DFT-PBEsol predicts that Pb2CdSSe2 (P-3m1) (remark: without LO-TO splitting) has an ω_max(Γ) of 210 cm⁻¹.
AM05 predicts that monoclinic Na2CdGeTe2Se2 (C2) has a hole effective mass m_h* harmonically averaged over directions of 1.568 mₑ.
DFT-PBEsol gives tetragonal Ba3Mn2S6 (I4/mmm) a density of states N(E) averaged over approximately E_F ± 0.4 eV of 0.314 states/eV per atom, a spin polarization around the Fermi energy of 67.82 % and a maximum spin magnetic moment on a single atom of 3.399 μB.
SOGGA predicts that tetragonal Co3Al (I4/mmm) has a calculated E_g of 0.00 eV.
rMGGAC gives tetragonal BaYTe2F (P4/mmm) an electron effective mass m* of 0.31 mₑ.
PET-OMAD-S (machine-learned potential) predicts that BaSrAg4Ge2Si2 (Amm2) has a formation energy of -0.34 eV/atom.
WC gives trigonal GaAl2Sb3 (P3m1) (at 2 GPa) a calculated E_g of 0.57 eV.
DFT-PBEsol gives cubic VFe3 (Pm-3m) (+1% axial strain in the [111] direction) (remark: doubtful) a lowest zone-centre optic mode frequency (negative when imaginary) of 214.9 cm⁻¹.
DFT (r2SCAN) predicts that orthorhombic ordered ZnS0.6Te0.4 (Imm2) has an electron effective mass m* of 0.16 mₑ.
DFT-PBEsol gives tetragonal ordered CdSn0.5Si0.5P2 (I-4) ((110) biaxial strain, ε = +2.4%) (remark: doubtful) a direction-averaged optical dielectric constant of 12.35 and an isotropically averaged refractive index n(λ → ∞) of 3.514.
EV93 predicts that tetragonal lithium aluminum disulfide (I-42d) has a calculated E_g of 4.28 eV.
r²SCAN+rVV10 predicts that orthorhombic MoRh2 (Immm) has a mean atomic volume of 14.1 Å³ per atom.
hybrid DFT (HSE06) gives rhombohedral KSnP (R3m) a calculated E_g of 1.49 eV.
DFT-PBEsol predicts that tetragonal TiRh2Ge2 (I4/mmm) has a density of states N(E) averaged over approximately E_F ± 0.2 eV of 0.573 states/eV per atom, a G_VRH of 40.97 GPa, an E_Hill of 113.9 GPa, an elastic modulus C11 of 224.5 GPa, an elastic modulus C12 of 148.7 GPa and an elastic modulus C13 of 127.8 GPa.
SCAN predicts that orthorhombic niobium monohydride (Cccm) has a density of states N(E) averaged over approximately E_F ± 0.2 eV of 0.255 states/eV per atom and a mean Fermi speed of 6.531 10⁵ m/s.
hybrid DFT (HSE06) predicts that 4H-Ag (P63/mmc) has a mean atomic volume of 17.8 Å³ per atom. In experiments on it, the volume is 18.04 Å³/atom (diffraction).